When lutetium cobalt boride (LuCo<sub>4</sub>B<sub>4</sub>) (space group P4<sub>2</sub>/nmc, #137) is calculated with r2SCAN, the formation energy per atom is -0.4 eV/atom.
When Mg<sub>8</sub>Ag<sub>7</sub>Bi intermetallic (space group P4/mmm, #123) is calculated with r2SCAN, the formation energy per atom is -0.2 eV/atom.
When AlFe0.5Ni0.5 (alloy, Pm-3m) is measured, the formation enthalpy is -89 kJ/mol (high-temperature direct synthesis calorimetry). We ran r2SCAN on FeNiAl2 (space group Fm-3m) and found that its formation energy per atom is -0.4 eV/atom.
We ran r2SCAN on YO (space group P-3m1) and found that its formation energy per atom is -3.1 eV/atom.
We ran r2SCAN+rVV10 on B<sub>2</sub>FNO (space group Cmcm, #63) and found that its formation energy per atom is -2.2 eV/atom.
When AlInO<sub>6</sub>Te (space group P312, #149) is calculated with r2SCAN+rVV10, the formation energy per atom is -2.0 eV/atom.
When Bi<sub>19</sub>Sb<sub>5</sub>Se<sub>36</sub> (space group Pm, #6) (spin-restricted) is calculated with r2SCAN+rVV10, the formation energy per atom is -0.4 eV/atom.
When barium palladium silicide (BaPd<sub>3</sub>Si) (space group Imma, #74) is calculated with r2SCAN, the formation energy per atom is -0.7 eV/atom.
When zirconium zinc silicide (Zr<sub>3</sub>Zn<sub>2</sub>Si<sub>3</sub>) (space group Pmma, #51) is calculated with r2SCAN, the formation energy per atom is -0.7 eV/atom.
When GaTi15O32 (space group Cm) is calculated with r2SCAN+U, the formation energy per atom is -3.2 eV/atom.
We ran r2SCAN on Hf<sub>4</sub>PdAu intermetallic (space group Cmmm, #65) and found that its formation energy per atom is -0.5 eV/atom.
When Ga<sub>8</sub>Mg<sub>7</sub>S<sub>8</sub>Se<sub>12</sub>Sn (space group P3m1, #156) is calculated with HSE06+D3, the formation energy per atom is -1.1 eV/atom.
When K<sub>3</sub>Cu<sub>2</sub>Au<sub>11</sub> intermetallic (space group P2<sub>1</sub>/m, #11) is calculated with PBEsol, the formation energy per atom is -0.1 eV/atom.
We ran r2SCAN on aluminum tantalum nitride (Al<sub>3</sub>TaN<sub>4</sub>) (space group P6<sub>3</sub>/mmc, #194) and found that its formation energy per atom is -1.4 eV/atom.
When Zr3N4 (space group R-3m) is calculated with PBEsol, the formation energy per atom is -1.6 eV/atom.
We ran r2SCAN+rVV10 on potassium aluminum telluride (K<sub>3</sub>AlTe<sub>3</sub>) (space group P2<sub>1</sub>/c, #14) and found that its formation energy per atom is -1.1 eV/atom.